{"formula": "tetragonal CaTiO3", "sg": "I4/mcm", "case": "-2% uniaxial strain along [110]", "measured": "unstrained CaTiO3 (I4/mcm): volume 11.76 Å³/atom (298 K, diffraction)", "xc": "PET-OMAD-S (machine-learned potential)", "atomic volume [Å^3/atom]": 11}
{"formula": "SrSi2", "sg": "Pnma, no. 62", "measured": "SrSi2 (P4132): volume 23.26 Å³/atom (diffraction)", "xc": "PET-MAD-S 1.6 (machine-learned potential)", "atomic volume [Å^3/atom]": 26}
{"formula": "Au", "sg": "Fm-3m", "measured": "volume 16.88 Å³/atom (293 K, diffraction)", "xc": "rSCAN", "atomic volume [Å^3/atom]": 18}
{"formula": "KLa2TaO6", "sg": "P4mm", "xc": "MACE-MPA-0 (machine-learned potential)", "atomic volume [Å^3/atom]": 16}
{"formula": "HfMoN2", "sg": "P-6m2", "case": "+1% biaxial strain in the (11-20) plane", "xc": "RPBE", "atomic volume [Å^3/atom]": 11}
{"formula": "rhombohedral graphite (C)", "sg": "R-3m", "case": "-1% biaxial strain in the (0001) plane", "measured": "unstrained C (R-3m): volume 8.74 Å³/atom (diffraction)", "xc": "rev-vdW-DF2", "atomic volume [Å^3/atom]": 9}
{"formula": "GeSiCSn", "sg": "Pmm2, no. 25", "case": "P = 4.5 GPa", "xc": "DFT (PBEsol)", "atomic volume [Å^3/atom]": 17}
{"formula": "MoPt2Si3", "sg": "Pmc21", "measured": "volume 14.57 Å³/atom (293 K, diffraction)", "xc": "DFT (r2SCAN)", "atomic volume [Å^3/atom]": 15}
{"formula": "LuAgTe2", "sg": "I4/mcm, no. 140", "xc": "DFT (PBEsol)", "atomic volume [Å^3/atom]": 24}
{"formula": "Ta3Nb5N8", "sg": "Imm2, no. 44", "case": "uniaxially strained by -2.4% along [001]", "xc": "DFT (PBE)", "atomic volume [Å^3/atom]": 11}
{"formula": "Co2Ni3Si10", "sg": "I4/mmm, no. 139", "case": "-4.5% isotropic strain within the (001) plane", "xc": "DFT (r2SCAN)", "atomic volume [Å^3/atom]": 12}
{"formula": "PbTiCSn", "sg": "Pmm2", "xc": "DFT-LDA", "atomic volume [Å^3/atom]": 21}
{"formula": "VCoSi", "sg": "F-43m", "case": "+2% uniaxial strain along [001]", "measured": "unstrained VCoSi (Pnma): volume 12.23 Å³/atom (293 K, diffraction)", "xc": "DFT (PBE)", "atomic volume [Å^3/atom]": 13}
{"formula": "gahnite (ZnAl2O4)", "case": "+3% isotropic strain within the (001) plane", "measured": "unstrained ZnAl2O4 (Fd-3m): volume 9.44 Å³/atom (diffraction)", "xc": "rigid-ion Morse (force field)", "atomic volume [Å^3/atom]": 9}
{"formula": "Ga4AlAs3Sb2", "sg": "Cm, no. 8", "case": "+0.8% isotropic strain within the (001) plane", "xc": "SevenNet-l3i5 (machine-learned potential)", "atomic volume [Å^3/atom]": 26}
{"formula": "SnSiO4", "sg": "F222, no. 22", "case": "-2% isotropic strain within the (001) plane", "xc": "DFT (PBE)", "atomic volume [Å^3/atom]": 18}
{"formula": "Nb4O5S5", "sg": "P-1, no. 2", "xc": "DFT (PBE)", "atomic volume [Å^3/atom]": 24}
{"formula": "rhombohedral Sb", "sg": "R-3m", "measured": "volume 30.21 Å³/atom (299 K, diffraction)", "xc": "DFT (PBE)", "atomic volume [Å^3/atom]": 32}
{"formula": "Cu2CoSnSe4", "sg": "C2", "measured": "Cu2CoSnSe4 (I-42m): volume 22.72 Å³/atom (diffraction)", "xc": "SevenNet-0 (machine-learned potential)", "atomic volume [Å^3/atom]": 23}
{"formula": "In3GaP2As2", "sg": "Cm, no. 8", "xc": "PET-OMAD-S (machine-learned potential)", "atomic volume [Å^3/atom]": 25}
{"formula": "SiGeO4", "sg": "Cmmm, no. 65", "xc": "DFT (PBEsol)", "atomic volume [Å^3/atom]": 9}
{"formula": "Se3Cl2", "sg": "P21/c", "case": "+1.2% uniaxial strain along [100]", "xc": "DFT-LDA", "atomic volume [Å^3/atom]": 24}
{"formula": "WMoS4", "sg": "P-6m2, no. 187", "case": "P = 1.5 GPa", "xc": "PBE+D3(BJ)", "atomic volume [Å^3/atom]": 17}
{"formula": "ScAlGa2N4", "sg": "R3m, no. 160", "case": "-0.8% isotropic strain within the (0001) plane", "xc": "DFT (PBE)", "atomic volume [Å^3/atom]": 10}
{"formula": "TiMoH", "sg": "Cm", "xc": "DFT (PBE)", "atomic volume [Å^3/atom]": 12}
{"formula": "GaB7N4As4", "sg": "Pmm2", "xc": "rev-vdW-DF2", "atomic volume [Å^3/atom]": 14}
{"formula": "ilmenite NaNbO3", "measured": "volume 12.83 Å³/atom (diffraction)", "xc": "DFT (PBEsol)", "atomic volume [Å^3/atom]": 13}
{"formula": "NiAuIn2", "sg": "P2/m, no. 10", "case": "+0.75% isotropic strain within the (100) plane", "xc": "PET-OMat-S (machine-learned potential)", "atomic volume [Å^3/atom]": 20}
{"formula": "KLuAg8Sb4", "sg": "C2/m", "xc": "DFT (PBE)", "atomic volume [Å^3/atom]": 23}
{"formula": "In6Ga2Te7S", "sg": "Amm2, no. 38", "xc": "PET-OMat-S (machine-learned potential)", "atomic volume [Å^3/atom]": 32}
{"formula": "θ-TaN", "sg": "P-6m2, no. 187", "case": "uniaxially strained by +0.8% along [1-100]", "measured": "unstrained TaN (P-6m2): volume 10.78 Å³/atom (diffraction)", "xc": "revPBE", "atomic volume [Å^3/atom]": 11}
{"formula": "ScGa2AlO6", "sg": "R3, no. 146", "xc": "DFT (PBE)", "atomic volume [Å^3/atom]": 10}